According to a learned potential, harmonic, on a structure that the potential relaxed and DFT didn't, KNaAl2Si2O8 [No. 1] has a lowest zone-center optical phonon frequency (MLIP, imaginary shown as negative) of 50 cm^-1, a MLIP highest zone-center phonon frequency without the non-analytical correction of 1095 cm^-1, a MLIP-predicted frequency of the softest cell-doubling mode (negative for an unstable mode) of 32 cm^-1, a wavenumber of the largest imaginary mode from a machine-learned force field (written as negative, 0 if absent) of 0 cm^-1, an upper limit of the phonon spectrum predicted by an ML potential of 1124 cm^-1 and an average phonon frequency from a machine-learning interatomic potential of 471 cm^-1.
At the a learned potential, harmonic, on a structure that the potential relaxed and DFT didn't level, Zr5TiTc4 [No. 123] shows a lowest zone-center optical phonon frequency (MLIP, imaginary shown as negative) of 38 cm^-1, a MLIP highest zone-center phonon frequency without the non-analytical correction of 307 cm^-1, a MLIP-predicted frequency of the softest cell-doubling mode (negative for an unstable mode) of 18 cm^-1, a wavenumber of the largest imaginary mode from a machine-learned force field (written as negative, 0 if absent) of 0 cm^-1, an upper limit of the phonon spectrum predicted by an ML potential of 308 cm^-1 and an average phonon frequency from a machine-learning interatomic potential of 159 cm^-1.
At the a learned potential, harmonic, on a structure that the potential relaxed and DFT didn't level, V2O5 [C2] shows a lowest zone-center optical phonon frequency (MLIP, imaginary shown as negative) of 76 cm^-1, a MLIP highest zone-center phonon frequency without the non-analytical correction of 982 cm^-1, a MLIP-predicted frequency of the softest cell-doubling mode (negative for an unstable mode) of -73 cm^-1, a wavenumber of the largest imaginary mode from a machine-learned force field (written as negative, 0 if absent) of -73 cm^-1 and an upper limit of the phonon spectrum predicted by an ML potential of 1042 cm^-1. Experimentally, V2O5 (layered V2O5 (PDF 41-1426), Pmmn) has a highest zone-centre phonon of 996 cm⁻¹ (powder, operando Raman spectroscopy).
At the a learned potential, harmonic, on a structure that the potential relaxed and DFT didn't level, Rh2BH [No. 194] shows a lowest zone-center optical phonon frequency (MLIP, imaginary shown as negative) of 46 cm^-1, a MLIP highest zone-center phonon frequency without the non-analytical correction of 755 cm^-1, a MLIP-predicted frequency of the softest cell-doubling mode (negative for an unstable mode) of 33 cm^-1, a wavenumber of the largest imaginary mode from a machine-learned force field (written as negative, 0 if absent) of 0 cm^-1, an upper limit of the phonon spectrum predicted by an ML potential of 755 cm^-1 and an average phonon frequency from a machine-learning interatomic potential of 354 cm^-1.
At the PET-OMAD, harmonic (on a structure that the potential relaxed and DFT didn't) level, NaInSiTe4 [No. 82] (element: In) shows a lowest zone-center optical phonon frequency (MLIP, imaginary shown as negative) of 39 cm^-1, a MLIP highest zone-center phonon frequency without the non-analytical correction of 349 cm^-1, a MLIP-predicted frequency of the softest cell-doubling mode (negative for an unstable mode) of 7 cm^-1, a wavenumber of the largest imaginary mode from a machine-learned force field (written as negative, 0 if absent) of -10 cm^-1 and an upper limit of the phonon spectrum predicted by an ML potential of 364 cm^-1.
At the PET-OMat, harmonic (on a structure that the potential relaxed and DFT didn't) level, Li3NiNCl [No. 44] shows a lowest zone-center optical phonon frequency (MLIP, imaginary shown as negative) of 82 cm^-1, a MLIP highest zone-center phonon frequency without the non-analytical correction of 911 cm^-1, a MLIP-predicted frequency of the softest cell-doubling mode (negative for an unstable mode) of 32 cm^-1, a wavenumber of the largest imaginary mode from a machine-learned force field (written as negative, 0 if absent) of 0 cm^-1, an upper limit of the phonon spectrum predicted by an ML potential of 938 cm^-1 and an average phonon frequency from a machine-learning interatomic potential of 312 cm^-1.
At the a learned potential, harmonic, on a structure that the potential relaxed and DFT didn't level, LuBeF5 [Pnma] shows a lowest zone-center optical phonon frequency (MLIP, imaginary shown as negative) of 45 cm^-1, a MLIP highest zone-center phonon frequency without the non-analytical correction of 965 cm^-1, a MLIP-predicted frequency of the softest cell-doubling mode (negative for an unstable mode) of 26 cm^-1, a wavenumber of the largest imaginary mode from a machine-learned force field (written as negative, 0 if absent) of 0 cm^-1, an upper limit of the phonon spectrum predicted by an ML potential of 974 cm^-1 and an average phonon frequency from a machine-learning interatomic potential of 350 cm^-1.
According to PET-MAD, harmonic, on a structure that the potential relaxed and DFT didn't, Ta2NbN3Cl2 [No. 71] has a lowest zone-center optical phonon frequency (MLIP, imaginary shown as negative) of 83 cm^-1, a MLIP highest zone-center phonon frequency without the non-analytical correction of 661 cm^-1, a MLIP-predicted frequency of the softest cell-doubling mode (negative for an unstable mode) of -149 cm^-1, a wavenumber of the largest imaginary mode from a machine-learned force field (written as negative, 0 if absent) of -149 cm^-1 and an upper limit of the phonon spectrum predicted by an ML potential of 733 cm^-1.
At the a learned potential, harmonic, on a structure that the potential relaxed and DFT didn't level, ScBO3 (scandium borate) [No. 15] shows a lowest zone-center optical phonon frequency (MLIP, imaginary shown as negative) of 72 cm^-1, a MLIP highest zone-center phonon frequency without the non-analytical correction of 1279 cm^-1, a MLIP-predicted frequency of the softest cell-doubling mode (negative for an unstable mode) of 52 cm^-1, a wavenumber of the largest imaginary mode from a machine-learned force field (written as negative, 0 if absent) of 0 cm^-1, an upper limit of the phonon spectrum predicted by an ML potential of 1288 cm^-1 and an average phonon frequency from a machine-learning interatomic potential of 549 cm^-1.
At the PET-MAD, harmonic (on a structure that the potential relaxed and DFT didn't) level, Bi2O2BrCl3 [No. 8] shows a lowest zone-center optical phonon frequency (MLIP, imaginary shown as negative) of 31 cm^-1, a MLIP highest zone-center phonon frequency without the non-analytical correction of 485 cm^-1, a MLIP-predicted frequency of the softest cell-doubling mode (negative for an unstable mode) of 11 cm^-1, a wavenumber of the largest imaginary mode from a machine-learned force field (written as negative, 0 if absent) of 0 cm^-1, an upper limit of the phonon spectrum predicted by an ML potential of 501 cm^-1 and an average phonon frequency from a machine-learning interatomic potential of 184 cm^-1.
According to a learned potential, harmonic, on a structure that the potential relaxed and DFT didn't, MoO3 [P-62m] has a lowest zone-center optical phonon frequency (MLIP, imaginary shown as negative) of -157 cm^-1, a MLIP highest zone-center phonon frequency without the non-analytical correction of 1006 cm^-1, a MLIP-predicted frequency of the softest cell-doubling mode (negative for an unstable mode) of -119 cm^-1, a wavenumber of the largest imaginary mode from a machine-learned force field (written as negative, 0 if absent) of -157 cm^-1 and an upper limit of the phonon spectrum predicted by an ML potential of 1019 cm^-1. In experiments on MoO3 (alpha, orthorhombic layered, Pnma), the highest zone-centre phonon is 992 cm⁻¹ (300 K, micro-Raman).